Simulation summary

| crystal | symmetry | functional | bulk elastic modulus [GPa] | observed |
|---|---|---|---|---|
| AsPb2S | R-3m, #166 | r²SCAN+rVV10 | 60 | - |
| Ag5InMg2Nb2 | P4mm, #99 | PBEsol | 102 | - |
| Zr8B12SeS | P-6m2 | r²SCAN | 216 | - |
| C2LaNi | Amm2, #38 | r²SCAN | 141 | - |
| NaZnAlS3 | Cc | r²SCAN | 55 | - |
| P6Pt2Ru | P-31m, #162 | r²SCAN | 172 | - |
| Cl3InTa | R-3, #148 | r²SCAN | 18 | - |
| GeP3 | R-3m, #166 | r²SCAN+rVV10 | 57 | - |
| BeNi4Si | C2/m, #12 | r²SCAN | 215 | - |
| B2FeY | Pnma, #62 | r²SCAN | 134 | - |
| AgCoNiO4 | P2/m, #10 | r²SCAN | 106 | - |
| BaZnSnS4 | Ama2 | r²SCAN+rVV10 | 39 | - |
| BiS2Tl | R-3m, #166 | r²SCAN | 46 | bulk modulus = 37.6 GPa |
| MgTiO2 | C2/m | r²SCAN+U | 170 | - |
| BaSnTe4Tl2 | Ama2, #40 | r²SCAN+rVV10 | 25 | - |
| B2CPt2Sm | I4/mmm, #139 | r²SCAN | 214 | - |
| La2ZrS5 | Pnma | r²SCAN+rVV10 | 85 | - |
| BiHg4Ra8Sn3 | Pm-3m, #221 | r²SCAN | 25 | - |
| Si3Ti5 | I4/mcm, #140 | r²SCAN | 150 | Si3Ti5 (P63/mcm): bulk modulus = 140 GPa (single crystal, Hill average of elastic constants measured by resonance) |
| CuHg3O4 | C2/c, #15 | r²SCAN+U | 50 | - |
| FeNi5 | Cmmm | r²SCAN | 213 | - |
| O4RhSr2 | I4_1/acd, #142 | r²SCAN | 134 | - |
| SmRhSe3 | Pnma | r²SCAN | 87 | - |
| Cu2HgSiTe4 | Pmn21 | r²SCAN+rVV10 | 56 | - |
| Ga2GeSe | I-42d | r²SCAN+rVV10 | 62 | - |
| Mg6NbO8 | Cmmm | r²SCAN | 147 | - |
| Ca3Li2NiO6 | C2/m, #12 | r²SCAN | 108 | - |
| BeP2Sn | P-4m2, #115 | r²SCAN | 80 | - |
| half-Heusler NbIrGe | F-43m | r²SCAN+rVV10 | 211 | - |
| CdCs2SnTe4 | Fddd, #70 | r²SCAN+rVV10 | 13 | - |
| BeF2 | P4_2/nmc, #137 | r²SCAN+rVV10 | 49 | BeF2 (amorphous): bulk modulus = 19 GPa (adiabatic) |
| Sc3TaO7 | C2/m | r²SCAN | 158 | - |